cubic AlZnMgCa in F-43m, P = 1.5 GPa by HISS+SOC => theoretical band gap 0.00 eV
monoclinic Cd2CaLi2Te4 in C2/m by MACE-MPA-0 (machine-learned potential) => lowest optical phonon at the zone centre (negative if imaginary) 35.07 cm⁻¹
tetragonal TiAs in P4/nmm by MS1 => density of states within about 0.2 eV of the Fermi level 0.668 states/eV per atom, mean Fermi velocity 3.843 10⁵ m/s
trigonal BiTa2Li3O9 in P-3m1 by HSE06 => theoretical band gap 3.56 eV
rhombohedral Cu4KP3 in R-3m by LDA => volume 16.4 Å³/atom
monoclinic Ca2Ge4AsP3 in Pm by rVV10 => volume 22.4 Å³/atom
stannite-type ZnCu2SiTe4, (100) in-plane biaxial strain of +2.4%, no out-of-plane cell relaxation by PET-OMat-S+D3(BJ) (machine-learned potential) => energy relative to the unstrained cell 10.98 meV/atom, mean in-plane stress, positive in tension 2.672 GPa
hexagonal LuKPo2 in P6_3/mmc by PBEsol => bulk modulus 27 GPa
CdHg2Zn2Te5 in R3m by Stillinger-Weber (force field) (remark: without LO-TO splitting) => top optical phonon 267 cm-1
tetragonal NaH2N in P-42_1m, (001) in-plane biaxial strain of -1.5%, no out-of-plane cell relaxation by PET-OMat-S+D3(BJ) (machine-learned potential) (remark: without LO-TO splitting) => top optical phonon 3301 cm-1; vs measured: unstrained NaH2N (Fddd): highest zone-centre phonon = 3258 cm⁻¹ (powder, 295 K, Raman spectroscopy)
Li2GeF6 in P-31m by r²SCAN => lowest optical phonon at the zone centre (negative if imaginary) 173.8 cm⁻¹, mean electronic relative permittivity 2.115, long-wavelength refractive index (mean over directions) 1.454, birefringence (extraordinary less ordinary index) 0.001
TaMo5 in P2/m by LDA => density of states within about 0.4 eV of the Fermi level 0.545 states/eV per atom